## monoclinic GeW2O6 (P21/c, monoclinic)
r²SCAN+rVV10 results
atomic volume: 10.4 Å³/atom

## tetragonal Be13C5N2 (I-4m2, tetragonal)
HSE06 hybrid DFT results
theoretical Eg (direct): 2.36 eV

## tetragonal W2TaGe (P42/mmc, tetragonal)
r2SCAN meta-GGA results
theoretical VBM–CBM gap: 0.00 eV

## CrB-type NiB
r2SCAN meta-GGA results
shear modulus G: 121 GPa
Young's modulus: 318 GPa

## hexagonal Fe3Mg2SbO9 (P63/mcm, hexagonal)
r²SCAN+U results
energy lowering from the trial's own spin structure to the most stable one found, whether collinear or non-collinear: 18.3 meV per magnetic atom
noncollinear stabilization energy with the crystal structure held fixed: 21.5 meV per magnetic atom
spin-spin angle θij of the nearest noncollinear pair: 120 deg
noncollinear (NCL) energy gain ΔE vs. the lowest collinear (CL) state: 17.5 meV per magnetic atom
noncoplanar stabilization energy relative to the most stable coplanar or collinear spin configuration: 0.0 meV per magnetic atom
EFM − E_min (minimum over collinear and non-collinear orders): 258 meV per magnetic atom

## Sc3FeC4 (Immm)
r2SCAN meta-GGA results
bulk modulus B: 171 GPa

## rhombohedral NiLaKN2 (R-3m, rhombohedral)
r2SCAN meta-GGA results
formation energy per atom: -0.43 eV per atom

## triclinic GaHgTeI3 (P1, triclinic)
HSE06 hybrid DFT results
theoretical VBM–CBM gap: 1.99 eV

## monoclinic Na3BO3(10-2) (P21/c, monoclinic)
r2SCAN meta-GGA results
ionisation energy: 3.83 eV

## alpha-MnAs
r2SCAN meta-GGA results
density: 6.21 g cm⁻³
ΔE vs. competing phases: -66 meV atom⁻¹
cohesive energy per atom: 3.50 eV per atom
D(EF): 0.40 per eV per atom
lab value: density 6.17 g/cm³ (powder, 293 K)

## CoIn2 (Fddd)
r2SCAN meta-GGA results
atomic volume: 18.5 Å³/atom
lab value: volume 18.46 Å³/atom (diffraction)

## monoclinic Ru2NiCuO6 (Pc, monoclinic)
r²SCAN+U results
formation energy per atom: -1.12 eV per atom